rhombohedral Cd2HfSnO6 (space group R3) by LC-ωPBE -> calculated smallest direct gap 9.089 eV
monoclinic sulfuryl azide fluoride (space group Cc), at p = 1.5 GPa by r²SCAN+D3(BJ) -> lowest optical phonon at the zone centre (negative if imaginary) 58.15 cm⁻¹
Ti3Ge (space group Pm-3m) by AM05 -> volume 15.5 Å³/atom
fluorite calcium difluoride, +2.25% shear, axes [110] and [001] by r²SCAN -> lowest optical phonon at the zone centre (negative if imaginary) 251.4 cm⁻¹, mean electronic relative permittivity 2.192, long-wavelength refractive index (mean over directions) 1.480; vs observed: unstrained CaF2 (Fm-3m): electronic permittivity = 2.05; unstrained CaF2 (cubic, Fm-3m): refractive index = 1.4338 (single crystal, at 589 nm, 298 K)
CaAl2S4 (space group R-3m) by GW (G₀W₀@r²SCAN) -> calculated smallest direct gap 3.535 eV; vs observed: CaAl2S4 (Fddd): band gap = 4.83 eV (single crystal, 13 K, optical absorption)
tetragonal Mg5Ti3 (space group I4/mmm) by GGA-PBEsol (remark: without LO-TO splitting) -> highest zone-center phonon frequency 307 cm-1
orthorhombic ordered Cs0.5Rb0.5LiZnO2 (space group C222), uniaxial [001] strain of +1% by r²SCAN+D3(BJ)-ATM -> volume 14.5 Å³/atom
rhombohedral CaAg2Ga (space group R-3m) by PET-OMAD-S (machine-learned potential) -> volume 20.7 Å³/atom